DFT results

Compound & Space group & Case & Functional & Remark & Result & experiment \\
\hline
BaLa$_{2}$MnS$_{5}$ & I4/mcm & FM spin arrangement & PBE0 & - & calculated band gap 2.64 eV & - \\
In$_{3}$SSc$_{4}$ & Cmmm & - & PET-OMAD-S (machine-learned potential) & - & volume 22.6 Å³ per atom & - \\
CO2 & Pbcn & - & SCAN+rVV10 & - & energy of formation -1.36 eV per atom & - \\
TiAlTa2O8 & I-4 & on the lattice of YAlTa2O8 & r²SCAN & - & mean distance to the nearest neighbour 1.922 Å; mean distance from the Ti site to its 8 nearest neighbours 2.327 Å & - \\
9R-barium ruthenate & - & +2% biaxial strain parallel to (0001) & r²SCAN & - & volume 14.1 Å³ per atom & unstrained BaRuO3 (R-3m): volume = 13.78 Å³/atom (diffraction) \\
Hg$_{2}$PbTe$_{3}$ & Cmc2$_{1}$ & - & PET-MAD-S 1.6+D3(BJ) (machine-learned potential) & - & energy of formation -0.20 eV per atom & - \\
AgAl$_{3}$Bi$_{2}$Se$_{2}$ & P$\bar{4}$m2 & - & sX-LDA & doubtful: the gap is so narrow that the bands may be crossed or inverted & calculated band gap 0.03 eV & - \\
Ni$_{5}$Pd$_{3}$ & Cmmm & - & SevenNet-l3i5 (machine-learned potential) & - & bulk modulus 178 GPa & - \\
HgPbSe$_{4}$Zn$_{2}$ & P3m1 & - & MACE-MPA-0 (machine-learned potential) & without LO-TO splitting & top optical phonon 185 cm⁻¹ & - \\
MgRh$_{4}$TiZn$_{2}$ & P4/mmm & shear strain of +2.4% between the [100] and [001] directions & r²SCAN & - & mean distance to the nearest neighbour 2.582 Å; shortest distance from Ti to its first shell of neighbours 2.572 Å; longest distance from Ti to its first shell of neighbours 2.637 Å & - \\
Mo2As2P & Cm & - & MACE-MPA-0 (machine-learned potential) & - & bulk modulus 150 GPa & - \\
GeO$_{3}$Si & P2/c & - & r²SCAN & - & lowest optical phonon at the zone centre (negative if imaginary) 38.94 cm⁻¹ & - \\
S$_{2}$Se$_{2}$TiW & P$\bar{3}$m1 & (0001)-plane biaxial strain: +1%, cell clamped out of plane & HISS & - & calculated band gap 0.00 eV & - \\
Al$_{4}$As$_{4}$B$_{3}$P$_{3}$ & R3m & - & r²SCAN & - & volume 18.0 Å³ per atom & - \\
Nb$_{5}$Pb & Cmmm & +0.5% biaxial strain parallel to (010) & MACE-MPA-0 (machine-learned potential) & - & volume 19.1 Å³ per atom & - \\
HgMg$_{4}$PbSe$_{4}$Te$_{2}$ & Cm & +1.5% biaxial strain parallel to (010) & rSCAN & - & mean electron mass 0.25 electron masses & - \\
fluorobenzoic acid & P2$_{1}$ & - & r2SCAN+D3(BJ) & - & volume 9.6 Å³ per atom & - \\
RbRuS$_{2}$ & C2/c & at p = 3 GPa & r²SCAN & - & lattice constant a 6.901 Å; lattice constant b 11.00 Å; lattice constant c 5.435 Å; density 4.398 g/cm³; mean distance to the nearest neighbour 2.495 Å; shortest distance from Rb to its first shell of neighbours 3.270 Å & - \\
β2-F$_{6}$Na$_{2}$U & - & - & PBEsol & - & shear modulus (Hill average) 25.18 GPa; Young's modulus (Hill average) 65.27 GPa; elastic constant C11 78.20 GPa; elastic constant C12 38.81 GPa; elastic constant C13 29.27 GPa; elastic constant C33 137.5 GPa & - \\
C$_{7}$H$_{5}$NO$_{5}$ & P$\bar{1}$ & +0.75% biaxial strain parallel to (001) & r2SCAN+D3(BJ)-ATM & - & mean electron mass 3.57 electron masses & - \\
Ta2Nb4As3Bi3 & Cm & +3% biaxial strain in the (100) plane & r²SCAN & - & density of states within about 0.4 eV of the Fermi level 0.413 states/eV per atom; energy relative to the unstrained cell 26.39 meV/atom; mean in-plane stress, positive in tension 6.763 GPa & - \\
anti-Ruddlesden–Popper Bi$_{2}$Ca$_{4}$O & - & +1.5% biaxial strain parallel to (100) & HSE06 & - & calculated band gap 1.43 eV & - \\
AlBrS & C2/m & - & RPA@r2SCAN & - & energy of formation -1.44 eV per atom & - \\
BaBr$_{2}$H$_{4}$O$_{2}$ & C2/m & - & PBEsol & - & calculated band gap 4.85 eV & - \\
gahnite (zinc aluminate) & - & - & PBEsol & - & median energy of the optical transitions 11.71 eV & - \\
GePtSiZr$_{2}$ & I4/m & - & PET-OMat-S (machine-learned potential) & - & elastic constant C44 101.7 GPa; Poisson's ratio (Hill average) 0.285; longitudinal speed of sound in a polycrystal 5.244 km/s; transverse speed of sound in a polycrystal 2.876 km/s; elastic Debye temperature 367.7 K & - \\
Ag2ClI & P3m1 & +0.5% uniaxial strain along [11-20] & LDA & - & volume 28.3 Å³ per atom & - \\
silicon monotelluride & P6$_{3}$mc & - & rev-vdW-DF2 & - & density of states within about 0.2 eV of the Fermi level 0.358 states/eV per atom; mean Fermi velocity 2.850 10⁵ m/s; energy relative to the Cmc21 structure 394.6 meV/atom & - \\
MoP2 & Cmc21 & -0.75% uniaxial strain along [100] & HSE06 & - & calculated band gap 0.00 eV & unstrained MoP2 (orthorhombic Cmc21): band gap = 0 eV (metallic, no gap) \\
CN$_{2}$Zr$_{3}$ & P$\bar{6}$m2 & - & r²SCAN & - & volume 12.4 Å³ per atom & - \\
Fr$_{2}$H$_{4}$Pd & I4/mmm & - & HSE06 & - & energy of formation -0.31 eV per atom & - \\
CaCoP$_{2}$Rh & I$\bar{4}$m2 & (100)-plane biaxial strain: +1.5%, cell clamped out of plane & r²SCAN & - & density of states within about 0.2 eV of the Fermi level 0.468 states/eV per atom; spin polarisation near the Fermi level 28.50 %; largest spin moment on one atom 1.036 μB & - \\